First-principles data

Calculations on AlIn2BN4 [Pm] with DFT (PBEsol) yield an electron effective mass of 0.19 mₑ. With rVV10, we obtain for FeOI [P2/c] a mean atomic volume of 20.6 Å³/atom. When ZnTe (F-43m) is measured, the Poisson's ratio is 0.3 (isotropic average of measured elastic constants), the longitudinal speed of sound is 3.8 km/s (298 K) and the Debye temperature is 220 K (from elastic constants, from measured elastic constants). With DFT-LDA, we obtain for rock-salt ZnTe [Fm-3m] a VRH Poisson's ratio of 0.318, a polycrystalline P-wave velocity of 3.885 km/s, a transverse wave speed cT in a polycrystalline solid of 2.009 km/s and a Debye temperature (elastic) of 239.8 K. Calculations on BiCuCa [F-43m] with SOGGA yield a transverse wave speed cT in a polycrystalline solid of 2.190 km/s and a Debye temperature (elastic) of 252.4 K. With r2SCAN meta-GGA, we obtain for Ni2MgB2 [I4/mmm] a DOS within ~0.2 eV of EF of 0.516 states/eV per atom, a modulus of rigidity (Hill average) of 93.68 GPa, an E_VRH of 242.2 GPa, a second-order elastic constant C11 of 274.8 GPa, a second-order elastic constant C12 of 163.8 GPa and a second-order elastic constant C13 of 135.6 GPa. Calculations on Ba2SiO4 [P2_1/m] (-3.6% biaxial strain in the (100) plane, other dimensions held) with r2SCAN meta-GGA yield an electron effective mass of 1.25 mₑ. With DFT (PBEsol), we obtain for MoNbSi2C4 [P3m1] a unit-cell parameter a of 3.161 Å, a lattice constant c of 21.82 Å, a mass density of 5.155 g/cc and a mean nearest-neighbour (NN) spacing of 1.938 Å. With WC, we obtain for MnCd2PN4 [Amm2] (on the lattice of Zn2MnPN4) a maximum site-projected spin moment of 3.293 μB. Calculations on RbCd4P2As [R-3m] with HSE06 hybrid DFT yield a theoretical direct gap Eg,dir of 0.531 eV. With r²SCANh, we obtain for WV2O8 [P1] (Cm order with 20% unlike pairs) a theoretical Eg of 2.25 eV. Calculations on Ga2Ni4ZrHf3Sb2 [C2] (+2.4% uniaxial strain along [001]) with DFT (PBEsol) yield an energy difference ΔE with respect to the unstrained lattice of 6.337 meV atom⁻¹ and an axial stress under uniaxial loading (tensile positive) of 4.869 GPa. With r2SCAN meta-GGA, we obtain for B2 PuSe a DOS within ~0.2 eV of EF of 0.768 states/eV per atom, a mean Fermi speed of 2.200 10⁵ m/s, a DOS spin polarization near EF of 98.88 %, a modulus of rigidity (Hill average) of 38.25 GPa, an E_VRH of 98.88 GPa and a second-order elastic constant C11 of 123.9 GPa. Calculations on InAl2P2Bi [Imm2] with HSE06 hybrid DFT yield a theoretical Eg of 0.42 eV. Calculations on PtPd8Fe2 [C2/m] with TM yield a magnetic moment of 0.86 μB per atom. With r²SCAN+rVV10, we obtain for MnZnF4 [P-1] (remark: not the ground state; doubtful: it includes the strain energy of another functional's geometry) an E_f of -2.76 eV/atom. With PET-OMat-S (machine-learned potential), we obtain for Ti3SbTe6 [R-3] an E_f of -0.53 eV/atom.